{"formula": "K2PbSTe", "sg": "P2_1/m", "xc": "r2SCAN", "V/N [A^3/atom]": 39.2}
{"formula": "Nb2WO8", "sg": "Cm", "xc": "MACE-MPA-0 (machine-learned potential)", "V/N [A^3/atom]": 14.6}
{"formula": "Y2AlInBr8", "sg": "P-1", "xc": "LDA", "V/N [A^3/atom]": 31.3}
{"formula": "CaCu5-type SrPt5", "case": "(10-10)-plane biaxial strain: +1.2%", "xc": "CHGNet 0.3.0 (machine-learned potential)", "V/N [A^3/atom]": 19.5, "measured": "unstrained SrPt5 (P6/mmm): volume 18.35 Å³/atom (diffraction)"}
{"formula": "ScCo2Sn", "sg": "Fm-3m", "case": "-1.5% biaxial strain in the (001) plane", "xc": "HSE06", "remark": "doubtful", "V/N [A^3/atom]": 16.0, "measured": "unstrained ScCo2Sn (Fm-3m): volume 14.81 Å³/atom (diffraction)"}
{"formula": "Ga2Al3As5", "sg": "Cm", "case": "ε_[100] = -0.8%, uniaxial", "xc": "LDA", "V/N [A^3/atom]": 22.2}
{"formula": "InGaSTe", "sg": "P3m1", "xc": "LDA", "V/N [A^3/atom]": 26.9}
{"formula": "CaAlF6", "sg": "Fm-3m", "case": "ε_[111] = +0.75%, uniaxial", "xc": "PBEsol", "V/N [A^3/atom]": 16.4}
{"formula": "AgSeO3", "sg": "P21/m", "xc": "r2SCAN", "V/N [A^3/atom]": 12.5}
{"formula": "MgCu2VTe4", "sg": "I-42m", "xc": "PBEsol", "V/N [A^3/atom]": 27.3}
{"formula": "W4GeSi7", "sg": "P4mm", "xc": "HSE06", "V/N [A^3/atom]": 13.6}
{"formula": "InGaAl2N4", "sg": "P-42m", "case": "P = 2.5 GPa", "xc": "r2SCAN", "V/N [A^3/atom]": 11.7}
{"formula": "TiGeO4", "sg": "I-4m2", "case": "(001)-plane biaxial strain: -2%", "xc": "LDA", "V/N [A^3/atom]": 10.8}
{"formula": "Sr4SiGeO8", "sg": "F222", "xc": "HSE06", "V/N [A^3/atom]": 15.6}
{"formula": "4H-SiC", "sg": "P63mc", "case": "+0.5% biaxial strain in the (10-10) plane", "xc": "Tersoff (force field)", "V/N [A^3/atom]": 10.2, "measured": "unstrained SiC (R3m): volume 10.35 Å³/atom (diffraction)"}
{"formula": "Lu4Ir2AgAuC2", "sg": "I4/mmm", "xc": "MACE-MPA-0 (machine-learned potential)", "V/N [A^3/atom]": 18.2}